{"formula": "Mn3Co", "sg": "P63/mmc", "case": "at 2 GPa", "xc": "PBEsol+DMFT", "max. long-lived d moment (PM state) [μ_B]": 0.321, "largest instantaneous d-shell magnetic moment [μ_B]": 2.042, "mass enhancement m*/m": 1.464}
{"formula": "LiBa4Bi3O12", "sg": "Im-3m, no. 229", "case": "lattice fixed to that of LiBa4Ta3O12", "xc": "DD-r2SCANH", "calculated Eg^dir [eV]": 2.904, "median of the optical transition energies [eV]": 10.15}
{"formula": "Cr2S2ClI", "sg": "Pmm2, no. 25", "xc": "HSE06", "maximum site-projected spin moment [μ_B]": 3.060}
{"formula": "SnClI", "sg": "Pnma, no. 62", "case": "uniaxial strain ε = +0.5% along [010]", "xc": "r2SCAN+rVV10", "maximum distance from Sn to its first-shell neighbors [Å]": 3.079, "mean strain normal to the load axis [%]": -0.172}
{"formula": "Sn7Ge4C", "sg": "P3m1, no. 156", "xc": "HSE06", "average DOS within approximately ±0.4 eV of the Fermi level [states/eV per atom]": 0.131}
{"formula": "CrPd5Te", "sg": "P4/mmm", "case": "at 8 GPa", "xc": "r²SCAN", "ΔV/V0 [%]": -4.799}
{"formula": "AlB4N5", "sg": "I-4, no. 82", "case": "uniaxial strain ε = -1.5% along [001]", "xc": "HSE06", "average volume per atom [Å3/atom]": 6.6}
{"formula": "SrCaTiO4", "sg": "Cmcm, no. 63", "case": "lattice fixed to that of SrCaGeO4", "xc": "MACE-MPA-0 (machine-learned potential)", "B0 [GPa]": 165}
{"formula": "C8H8BrNO2", "sg": "P21, no. 4", "case": "at a pressure of 4 GPa", "xc": "r2SCAN+D3(BJ)", "a [Å]": 3.507, "lattice parameter b [Å]": 8.887, "unit-cell edge length c [Å]": 11.21, "density [g cm⁻³]": 2.224, "avg. NN distance rNN [Å]": 1.181, "d_min(N–first shell) [Å]": 1.007, "observed": "C8H8BrNO2 (P21): a = 3.985, b = 9.108, c = 12.141 Å (single crystal, 296 K, single-crystal X-ray diffraction, on the paper's own axes)"}
{"formula": "orthorhombic yttrium orthoaluminate", "case": "(001) in-plane biaxial strain of -0.5%", "xc": "PBEsol", "average volume per atom [Å3/atom]": 10.1, "observed": "unstrained YAlO3 (P63/mmc): volume 12.34 Å³/atom (diffraction)"}
{"formula": "InSc4N5", "sg": "I4/m, no. 87", "case": "(001) in-plane biaxial strain of +0.75%", "xc": "PBEsol", "average volume per atom [Å3/atom]": 11.6}
{"formula": "Eu2MgZnAl6", "sg": "C222", "case": "-1.5% biaxial strain in the (100) plane", "xc": "PBEsol", "average volume per atom [Å3/atom]": 20.3}
{"formula": "TiTaRh5Pt", "sg": "Pmm2, no. 25", "xc": "optB86b-vdW", "average DOS within approximately ±0.2 eV of the Fermi level [states/eV per atom]": 0.572}
{"formula": "KBaHgBi", "sg": "F-43m", "xc": "r²SCAN", "orientationally averaged effective hole mass (harmonic average) [m0]": 0.413}
{"formula": "Co5CuAg6", "sg": "Cmmm, no. 65", "xc": "HISS", "calculated E_gap [eV]": 0.00}
{"formula": "CoPt2Cu3", "sg": "Pmmm", "xc": "r²SCAN", "total magnetic moment per atom [μB per atom]": 0.43}
{"formula": "TaNi7", "sg": "C2/m, no. 12", "case": "spin-polarized, FM", "xc": "vdW-DF2", "remark": "doubtful: it includes the strain energy of another functional's geometry", "ΔEf [eV per atom]": -0.09}
{"formula": "TiCuB", "sg": "P-3m1, no. 164", "xc": "PET-MAD-S 1.6 (machine-learned potential)", "average volume per atom [Å3/atom]": 11.5}
{"formula": "Ti4Ir2Si3Ge", "sg": "Immm, no. 71", "xc": "PET-OMat-S (machine-learned potential)", "GH [GPa]": 98.75, "E_VRH [GPa]": 248.2, "largest normal-mode wavenumber at the simulation cell's Brillouin-zone center [cm^-1]": 482.4, "relative energy vs. Amm2 ordering [meV per atom]": -1.900, "Poisson's ratio (Voigt–Reuss–Hill average)": 0.256, "longitudinal sound speed in the polycrystalline material [km/s]": 6.102}
{"formula": "Nb6NiBi2", "sg": "P-62m, no. 189", "xc": "r2SCAN+rVV10", "average volume per atom [Å3/atom]": 18.9}
{"formula": "Co6PtGe4", "sg": "P3m1, no. 156", "xc": "PBEsol", "density [g cm⁻³]": 9.979, "avg. NN distance rNN [Å]": 2.335, "a [Å]": 3.938, "unit-cell edge length c [Å]": 10.40, "mean distance between the platinum site and the 11 closest atoms [Å]": 2.652}
{"formula": "Fe5RhPt2", "sg": "I4/mmm", "xc": "PBEsol", "ΔEf [eV per atom]": -0.06}
{"formula": "Sr2SeI2", "sg": "R-3m, no. 166", "case": "lattice fixed to that of Sr2TeI2", "xc": "HSE06+D3", "calculated Eg^dir [eV]": 4.126, "GH [GPa]": 5.59, "E_VRH [GPa]": 13.17, "elastic stiffness c11 [GPa]": 30.20, "elastic stiffness c12 [GPa]": 5.06, "elastic stiffness c13 [GPa]": 1.37}
{"formula": "Ba3As2N", "sg": "P-62m, no. 189", "xc": "B3PW91", "calculated E_gap [eV]": 1.35}